formula & symmetry & system & theory & remark & result & experimental value \\
\hline
Cu2Al2TeSe3 & C2 & - & phonons at Γ and the response to a field (r2SCAN) & - & static permittivity entered in the AMSET transport calculation 9.3; effective polar optical phonon energy ħω_po 38 meV & - \\
ε-titanium monoxide & - & - & r2SCAN & - & crystal density 5.17 g/cm^3; E$_{hull}$ (compound itself excluded from the hull) -70 meV per atom; energy of cohesion 6.57 eV atom⁻¹; DOS at the Fermi level 0.09 per eV per atom & TiO (cubic, Fm-3m): density 4.95 g/cm³ (298 K); TiO (phase not stated): cohesive energy 1238.8 kJ/mol (standard enthalpy of atomisation at 298 K) \\
chalcopyrite lithium aluminum telluride & - & - & Boltzmann equation in r2SCAN+rVV10 & - & Wigner coherence term as a fraction of the total lattice thermal conductivity at 300 K (r2SCAN, Boltzmann transport) 1.52 %; max/min LTC anisotropy at 300 K (DFT-r2SCAN + BTE) 1.35; κ$_{lat}$ along the lowest-conductivity axis (T = 300 K, BTE, r²SCAN) 5.61 W/mK; mode-averaged phonon linewidth normalized by frequency at 300 K in r2SCAN with van der Waals corrections 1.0 %; lattice thermal conductivity (κ$_{xx}$ + κ$_{yy}$ + κ$_{zz}$)/3 at 300 K (r2SCAN, BTE) 6.26 W/mK & - \\
Pm$_{3}$Er & #194 & (30$\bar{3}$1) surface & PBEsol & - & E$_{vac}$ − E$_{F}$ 3.12 eV & - \\
LiZn$_{2}$InTe$_{4}$ & #121 & - & r2SCAN+rVV10 & - & shear modulus 17 GPa; Young's modulus (Y) 45 GPa & - \\
ordered ZnSe$_{0.25}$S$_{0.75}$ & #160 & - & AMSET without the carriers' screening of phonons (r2SCAN's bands fitted to HSE06's, with spin-orbit coupling) & - & relative contribution of polar optical phonons to hole scattering in the pure crystal at 600 K 94 %; AMSET peak σS² along the most favorable axis divided by σS² along the least favorable axis at equal p-type doping and 600 K 30.8; (S²σ)_max for hole doping along the highest-PF axis (AMSET, T = 600 K) 5.2 μW/(cm K²); p-type conductivity at p = 10¹⁹ cm⁻³ and 600 K (AMSET) 17 S/cm; AMSET carrier mobility at a p-type doping level of 10¹⁹ cm⁻³ and T = 600 K 11 cm²/(V s) & - \\
Be2Ge2AsP3 & C2 & - & r2SCAN & - & ε$_{∞}$ (r2SCAN) 9.96 & - \\
ZrTaC$_{2}$ & #166 & (10$\bar{1}$4) surface & r2SCAN & - & surface energy 1.67 J/m² & - \\
Sc2W3O12 & Pbcn & - & r2SCANh & - & calculated band-gap energy 5.55 eV & - \\
Hf$_{2}$AlC MAX phase & #194 & - & isotropic Eliashberg theory in r2SCAN & - & isotropic Eliashberg T$_{c}$ 0.0 K & - \\
Al2GeTe & I-42d & - & HSE06 & without LO-TO splitting & highest-frequency Γ mode without LO–TO splitting 390 cm-1 & - \\
rutile germania & - & - & Boltzmann equation in r2SCAN & - & max/min LTC anisotropy at 300 K (DFT-r2SCAN + BTE) 1.60; κ$_{lat}$ along the lowest-conductivity axis (T = 300 K, BTE, r²SCAN) 39.02 W/mK; average frequency-normalised phonon broadening at 300 K at the r2SCAN level 0.9 %; lattice thermal conductivity (κ$_{xx}$ + κ$_{yy}$ + κ$_{zz}$)/3 at 300 K (r2SCAN, BTE) 46.78 W/mK & GeO2 (P42/mnm): thermal conductivity 52.9 W/(m K) (film, 1100 nm, along c, 300 K, time-domain thermoreflectance) \\
Zn$_{3}$Al$_{2}$Te$_{6}$ & #5 & (101) surface & r2SCAN+rVV10 & - & ionization energy 4.99 eV & - \\
Rb2Zn3S4 & Ibam & (001) surface & r2SCAN & - & surface energy 0.31 J/m² & - \\
AgZn$_{3}$V$_{4}$O$_{12}$ & #148 & - & r2SCAN+U & - & ΔH$_{f}$ -1.97 eV atom⁻¹ & - \\
Al2S3 & P-3m1 & - & HSE06+D3 & - & V/N 17.6 A^3/atom & - \\